| formula | space group | case | functional | remark | electron affinity [eV] | experimental value |
|---|---|---|---|---|---|---|
| beta-InSe | P63/mmc | sheet, 2 layers | r2SCAN+D3(BJ)-ATM+SOC | - | 4.40 | InSe (layered, R3m): electron affinity = 4.45 eV (few layers) |
| (100) Si₃C₂Ge surface | Imm2 | film thickness 9.6 Å | DFT-LDA | - | 4.94 | - |
| GeBi2Te4 | R3m | sheet, 1 layer | rev-vdW-DF2 | doubtful | 4.42 | - |
| In2GaAl2As5 | Cm | (010) surface, 6.2 Å film | HSE06@PBE | - | 4.54 | - |
| ScInN₂ | - | (110) film, ≈9-Å-thick layer, film plane {100} in the underlying cubic frame | DFT (PBE) | - | 3.65 | - |
| CdZnAsI | R3m | (11-20) surface, 6.6 Å film | DFT (PBE) | - | 3.63 | - |
| (112̄0) Zn₃S₂Se surface | R3m | film thickness 7.7 Å | DFT-LDA | - | 3.42 | - |
| SnPtS4 | - | sheet | HSE06 hybrid DFT | - | 4.64 | - |